[PBE+U] KCr2OF5 [P4/mmm, no. 123]: maximum local magnetic moment = 2.22 μB, Js = 0.00 T, energy gain of the FM state over the most stable alternative spin configuration = -118 meV per magnetic atom
[r2SCAN meta-GGA] KCuCoS2 [Cccm, no. 66]: maximum local magnetic moment = 2.12 μB, Js = 0.00 T, energy gain of the FM state over the most stable alternative spin configuration = -104 meV per magnetic atom
[DFT (PBE)] LiLa2FeO6 [I4/m, no. 87]: maximum local magnetic moment = 2.18 μB, Js = 0.00 T, energy gain of the FM state over the most stable alternative spin configuration = -18 meV per magnetic atom
[r²SCANh] Cr2VO6 [Pna21]: maximum local magnetic moment = 2.12 μB, Js = 0.67 T, energy gain of the FM state over the most stable alternative spin configuration = 10 meV per magnetic atom
[r2SCAN meta-GGA] Ca2Fe3O7 [P-1, no. 2]: maximum local magnetic moment = 3.74 μB, Js = 0.00 T, energy gain of the FM state over the most stable alternative spin configuration = -117 meV per magnetic atom
[r²SCAN+U] Ba3Co3O8 [Amm2, no. 38]: maximum local magnetic moment = 2.72 μB, Js = 0.00 T, energy gain of the FM state over the most stable alternative spin configuration = -29 meV per magnetic atom
[r²SCAN+U] Co2CrBr6 [Pnnm, no. 58]: maximum local magnetic moment = 3.56 μB, Js = 0.00 T, energy gain of the FM state over the most stable alternative spin configuration = -33 meV per magnetic atom
[r2SCAN meta-GGA] K10Cu3O7 [P1, no. 1]: maximum local magnetic moment = 0.52 μB, Js = 0.03 T, energy gain of the FM state over the most stable alternative spin configuration = 0.0 meV per magnetic atom
[DFT (PBE)] rutile-type FeF2: maximum local magnetic moment = 3.31 μB, Js = 0.00 T, energy gain of the FM state over the most stable alternative spin configuration = -49 meV per magnetic atom [measured: ordered moment 3.93 μB (rutile, single crystal, for Fe, high-energy nonresonant magnetic x-ray diffraction); FeF2 (amorphous): saturation moment per atom 1.3 μB (film, approximate; saturated at high field, below 21 K, magnetization)]
[r2SCAN meta-GGA] Fe2Ga2GeN5 [C2]: maximum local magnetic moment = 3.22 μB, Js = 0.00 T, unsigned degree of spin polarisation at EF = 0.0 %, energy gain of the FM state over the most stable alternative spin configuration = -185 meV per magnetic atom
[r2SCAN meta-GGA] Mn3SeS2 [Imm2, no. 44]: maximum local magnetic moment = 4.14 μB, Js = 0.00 T, energy gain of the FM state over the most stable alternative spin configuration = -172 meV per magnetic atom
[HSE06 hybrid DFT] Mg4Fe2TiO8 [I4/mmm, no. 139]: maximum local magnetic moment = 3.45 μB, Js = 0.00 T, energy gain of the FM state over the most stable alternative spin configuration = -55 meV per magnetic atom
[r²SCAN+U] Ca3MnO4 [C2/m]: maximum local magnetic moment = 4.30 μB, Js = 0.00 T, energy gain of the FM state over the most stable alternative spin configuration = -13 meV per magnetic atom
[r2SCAN meta-GGA] Li2NbVO4 [P63/mmc] (remark: the magnetic order is undecided): maximum local magnetic moment = 1.41 μB, Js = 0.00 T
[r²SCAN+rVV10] UMn2N [P4/nmm, no. 129]: maximum local magnetic moment = 3.97 μB, Js = 0.55 T, unsigned degree of spin polarisation at EF = 41 %
[r2SCAN meta-GGA] EuClF [P-62m, no. 189] (remark: the magnetic order is undecided): maximum local magnetic moment = 6.85 μB, Js = 1.43 T, energy gain of the FM state over the most stable alternative spin configuration = 1 meV per magnetic atom
[r2SCAN meta-GGA] Cu2WO5 [P-1, no. 2]: maximum local magnetic moment = 0.67 μB, Js = 0.00 T, energy gain of the FM state over the most stable alternative spin configuration = -31 meV per magnetic atom
[r²SCAN+U] orthorhombic FeAlO3: maximum local magnetic moment = 3.86 μB, Js = 0.00 T, energy gain of the FM state over the most stable alternative spin configuration = -174 meV per magnetic atom [measured: saturation moment per atom 0.08 μB (orthorhombic, powder, approximate, spontaneous magnetization per Fe)]
[r2SCAN meta-GGA] Ta6MnNi2 [I4/mcm]: maximum local magnetic moment = 2.00 μB, Js = 0.00 T, unsigned degree of spin polarisation at EF = 0.0 %, energy gain of the FM state over the most stable alternative spin configuration = -32 meV per magnetic atom
[r2SCAN meta-GGA] Mn4FePt5 [Pmmm, no. 47]: maximum local magnetic moment = 4.02 μB, Js = 0.00 T, unsigned degree of spin polarisation at EF = 0.0 %, energy gain of the FM state over the most stable alternative spin configuration = -148 meV per magnetic atom
[r2SCAN meta-GGA] Na2GeOsO6 [P21/c, no. 14]: maximum local magnetic moment = 0.90 μB, Js = 0.23 T, unsigned degree of spin polarisation at EF = 100 %, energy gain of the FM state over the most stable alternative spin configuration = 22 meV per magnetic atom
[r²SCAN+U] GdMnO4 [I41/amd]: maximum local magnetic moment = 6.88 μB, Js = 0.00 T, energy gain of the FM state over the most stable alternative spin configuration = -4 meV per magnetic atom
[r2SCAN meta-GGA] KScCl3 [Pnma, no. 62] (remark: the magnetic order is undecided): maximum local magnetic moment = 0.67 μB, Js = 0.09 T, unsigned degree of spin polarisation at EF = 100 %, energy gain of the FM state over the most stable alternative spin configuration = 0.8 meV per magnetic atom
[r²SCAN+rVV10] CsKV2Cl6 [P63/mmc, no. 194]: maximum local magnetic moment = 2.41 μB, Js = 0.00 T, energy gain of the FM state over the most stable alternative spin configuration = -110 meV per magnetic atom
[DFT (PBE)] Ni2Mn5O12 [C2/m]: maximum local magnetic moment = 2.34 μB, Js = 0.29 T, energy gain of the FM state over the most stable alternative spin configuration = -144.2 meV per magnetic atom
[r²SCAN+rVV10] β-NiO(OH) [C2/m, no. 12]: maximum local magnetic moment = 1.61 μB, Js = 0.00 T, energy gain of the FM state over the most stable alternative spin configuration = -7 meV per magnetic atom
[r²SCAN+U] K3NaFe2O8 [P-3m1, no. 164]: maximum local magnetic moment = 1.41 μB, Js = 0.00 T, energy gain of the FM state over the most stable alternative spin configuration = -2 meV per magnetic atom
[r2SCAN meta-GGA] ThMn2AlGe [I4mm, no. 107]: maximum local magnetic moment = 3.64 μB, Js = 0.00 T, unsigned degree of spin polarisation at EF = 0.0 %, energy gain of the FM state over the most stable alternative spin configuration = -48 meV per magnetic atom
[r2SCAN meta-GGA] ZnMn2O3 [Cc]: maximum local magnetic moment = 3.89 μB, Js = 0.00 T, energy gain of the FM state over the most stable alternative spin configuration = -157 meV per magnetic atom
[r2SCAN meta-GGA] KEuMn2O6 [P4/mmm] (remark: the magnetic order is undecided): maximum local magnetic moment = 6.07 μB, Js = 0.65 T, unsigned degree of spin polarisation at EF = 98 %
[r2SCAN meta-GGA] Na2Co3O6 [C2/m, no. 12] (remark: the magnetic order is undecided): maximum local magnetic moment = 0.25 μB, Js = 0.00 T, unsigned degree of spin polarisation at EF = 0.0 %, energy gain of the FM state over the most stable alternative spin configuration = -1 meV per magnetic atom
[PBE+U] inverse spinel NiFe2O4 [Imma, no. 74]: maximum local magnetic moment = 3.86 μB, Js = 0.31 T, energy gain of the FM state over the most stable alternative spin configuration = -236 meV per magnetic atom [measured: NiFe2O4 (Fd-3m): ordered moment 4.73 μB (for Fe, octahedral site, neutron diffraction); NiFe2O4 (trevorite, Fd-3m): saturation magnetisation 0.339 T]